Compound & Space group & Case & Functional & Remark & Calculated minimum direct energy gap [eV] & experimental value \\
\hline
Cs$_2$AgVS$_4$ & No. 70 & - & PBE0 & - & 3.38 & - \\
cubic boron monophosphide & - & geometry optimized with r2SCAN & HSE06 with spin-orbit coupling & - & 4.29 & BP (F-43m): smallest direct gap 4.25 eV (film, photo- and electroreflectance) \\
tetragonal strontium acetylide & - & - & HSEsol & - & 3.66 & - \\
SrMgF4 & P21 & on the r2SCAN structure & HISS & - & 10.28 & - \\
ilmenite nickel titanium trioxide & No. 148 & - & BEEF-vdW & - & 1.43 & - \\
Tl$_2$CeP$_2$S$_7$ & No. 14 & - & r2SCAN0 & - & 4.20 & - \\
chalcopyrite manganese germanium diarsenide & - & geometry optimized with r2SCAN & mBJ & - & 1.46 & - \\
CsYTe$_3$O$_8$ & No. 148 & geometry optimized with r2SCAN & DD-RSH-CAM with spin-orbit coupling & - & 5.85 & - \\
α-iron tetraphosphide & No. 14 & geometry optimized with r2SCAN & B3LYP & - & 2.59 & band gap 0.32 eV (monoclinic, 300 K, thermal gap, twice the resistivity activation energy, resistivity vs temperature) \\
Hg3AsS4Cl & P63mc & - & HSE06+D3 & - & 2.75 & - \\
cobalt diphosphide & No. 14 & - & PBE+U & - & 0.13 & band gap 0.34 eV (powder, temperature dependence of resistivity) \\
zinc hexathiohypodiphosphate & No. 12 & - & HSE & - & 3.66 & - \\
strontium bismuth niobium oxide & No. 36 & geometry optimized with r2SCAN & GLLB-SC & - & 4.05 & band gap 3.43 eV (orthorhombic) \\
K$_2$CuGa$_3$Se$_6$ & No. 15 & - & HSE & - & 2.30 & - \\
rocksalt lead monoselenide & - & - & B3LYP & - & 1.44 & smallest direct gap 0.29 eV (rocksalt, 300 K, direct) \\
zincblende boron antimonide & - & - & B3LYP & - & 3.55 & - \\
Ba$_4$B$_{11}$O$_{20}$F & No. 36 & - & optB86b-vdW & - & 5.03 & - \\
Rb$_3$Nb$_2$AsSe$_{11}$ & No. 9 & - & revPBE+D3 & - & 1.22 & - \\
rhombohedral tetraboron carbide & - & - & HSEsol & - & 2.50 & band gap 2.09 eV (boron carbide, exact stoichiometry not stated; later revised value) \\
FeSi-type OsSi & P213 & - & LDA & - & 0.55 & band gap 0.34 eV (cubic FeSi type, 300 K) \\
BiVO$_2$(SeO$_3$)$_2$ & No. 14 & geometry optimized with r2SCAN & HSE & it relaxed far from the starting structure & 3.69 & - \\
trigonal trimagnesium diantimonide & - & - & r2SCAN+D4 & - & 1.78 & - \\
Zn3In2S6 & P3m1 & - & LAK & - & 0.31 & band gap 2.8 eV (optical absorption) \\
bismuth copper selenium oxide & No. 129 & - & vdW-DF3-opt2 & - & 0.36 & - \\
beta-UO3 & P21 & - & HSE06+D3 & it relaxed far from the starting structure & 3.40 & band gap 2.17 eV (experimental value quoted from Idriss) \\
BaHgSe$_2$ & No. 26 & using the r2SCAN-rVV10 relaxed structure & B3LYP & - & 1.93 & band gap 1.56 eV (optical diffuse reflectance spectroscopy) \\
CaSi$_2$B$_2$O$_8$ & No. 62 & - & HSEsol & - & 7.65 & - \\
KSb & No. 14 & using the r2SCAN-rVV10 relaxed structure & mBJ & - & 1.18 & band gap 0.9 eV \\
CdCl2-type nickelous iodide & - & - & HSE & - & 2.55 & NiI2 (P-3m1): band gap 2.03 eV (film, 1 layer, 2 K, scanning tunnelling spectroscopy) \\
caesium bismuth telluride & No. 12 & using the r2SCAN-rVV10 relaxed structure & B3LYP & it relaxed far from the starting structure & 1.11 & band gap 0.08 eV (approximate) \\
Na$_3$Sn$_2$ClF$_6$ & No. 167 & - & HSE06, corrected for spin-orbit coupling & - & 4.57 & - \\
(NH$_4$)$_6$Sb$_4$(SO$_4$)$_3$F$_{12}$ & No. 143 & - & r2SCAN+rVV10, corrected for spin-orbit coupling & - & 4.54 & - \\